Calculated properties

LuN in Fm3̄m, no. 225 by PBEsol → cell volume per atom 13.0 Å3/atom [experiment: volume 13.53 Å³/atom (diffraction)]
YInN₂ in P4/mmm, no. 123 by r2SCAN → cell volume per atom 13.8 Å3/atom
WCo6 in I4/mmm by PBEsol → cell volume per atom 11.1 Å3/atom
ScGe₂SbTe₅ in P3m1, no. 156, -1% strain applied along the [112̄0] axis by rev-vdW-DF2 → cell volume per atom 29.0 Å3/atom
GaScO3 in Cm by MACE-MPA-0+D3(BJ) (machine-learned potential) → cell volume per atom 11.9 Å3/atom
AlB₅P₆ in Amm2, no. 38 by GFN1-xTB (tight binding) → cell volume per atom 17.6 Å3/atom
GeBiSbSe₄ in I4̄m2, no. 119 by LDA → cell volume per atom 25.7 Å3/atom
TiMoCo6 in P-6m2, -1.2% biaxial strain in the (0001) plane by EAM (force field) → cell volume per atom 12.2 Å3/atom
rock salt HgS in Fm3̄m, no. 225, starting from the halite prototype by rev-vdW-DF2 → cell volume per atom 21.2 Å3/atom [experiment: HgS (F-43m): volume 25.05 Å³/atom (diffraction)]
SrTl in Pm3̄m, no. 221, biaxial ε_∥ = +2.4%, (001) plane by MACE-MPA-0 (machine-learned potential) → cell volume per atom 36.1 Å3/atom [experiment: unstrained SrTl (Pm-3m): volume 32.92 Å³/atom (diffraction)]
YScN₂ in C2/m, no. 12 by PET-OMat-S (machine-learned potential) → cell volume per atom 13.2 Å3/atom
10H-SiC in P3m1 by PET-OMat-S (machine-learned potential) → cell volume per atom 10.5 Å3/atom [experiment: volume 10.34 Å³/atom (diffraction)]